Simulation summary

1. Ba6Al2O9 (I4/m): r2SCAN+rVV10 volume 17.4 Å³ per atom
2. OsC2O2I2 (P-1): r2SCAN+rVV10 volume 23.9 Å³ per atom
3. V6GeSi (Pm-3): r²SCAN volume 13.0 Å³ per atom
4. arsenolite (As4O6) (Fd-3m): r²SCAN volume 17.7 Å³ per atom [observed: volume 16.98 Å³/atom (diffraction)]
5. Dy2O3 (C2/m): r²SCAN volume 13.7 Å³ per atom [observed: Dy2O3 (Ia-3): volume 15.01 Å³/atom (diffraction)]
6. BaCd4Al12Se9S12 (Fmm2): r²SCAN volume 24.7 Å³ per atom
7. Ga2AlS4 (R-3m): r2SCAN+rVV10 volume 20.4 Å³ per atom
8. NbIr2 (P4/mcc): r2SCAN+rVV10 volume 15.9 Å³ per atom
9. CaF2 (Fm-3m): r2SCAN+rVV10 volume 13.2 Å³ per atom [observed: volume 13.50 Å³/atom (100 K, diffraction)]
10. Sr4Ta2O9 (P21/c): r²SCAN volume 14.3 Å³ per atom
11. MgAuW3N5 (R3m): r²SCAN volume 10.7 Å³ per atom
12. RbIn2Te4 (C2/m): r2SCAN+rVV10 volume 37.1 Å³ per atom
13. Hf3Au4Sn4 (I-42m): r²SCAN volume 24.0 Å³ per atom
14. Al16Hf6GeSiO40 (Pmm2): r2SCAN0 volume 10.5 Å³ per atom
15. Cu7HfGeMo3O20 (P1): HSE volume 14.2 Å³ per atom
16. Ho2ReB6 (Pbam): r²SCAN volume 10.7 Å³ per atom
17. Sc2BiTe (Pbcm): r2SCAN+rVV10 volume 26.5 Å³ per atom
18. Ba15V32Sb2O83(SeO3)15 (P1): r²SCAN volume 14.2 Å³ per atom
19. ordered spinel LiFe5O8: r2SCAN+U volume 10.4 Å³ per atom [observed: volume 10.28 Å³/atom (diffraction)]
20. Ba5Ta4O15 (P-3m1): r²SCAN volume 14.4 Å³ per atom [observed: volume 14.23 Å³/atom (diffraction)]
21. Mg3Pt5B (P-62m): r²SCAN volume 14.6 Å³ per atom
22. BaY4Ga5 (Pmma): r2SCAN+rVV10 volume 25.9 Å³ per atom
23. Ba2Sr3BiCuTi5O18 (P3): r²SCAN volume 12.2 Å³ per atom
24. Ta10NbPd (P4/mmm): r²SCAN volume 17.7 Å³ per atom